Computed values

CdI2 (space group R-3m) was studied in PBE+D3(BJ), where its volume equals 35.4 A^3/atom. Experimentally, CdI2 (P3m1) has a volume of 35.47 Å³/atom (diffraction).

The (001) surface plane of cassiterite (SnO2) (6.4 Å film) was studied in PBE0@PBE, where its calculated minimum direct energy gap equals 3.167 eV. Experiment gives bulk SnO2 (P42/mnm) an optical gap of 3.63 eV (powder, diffuse reflectance).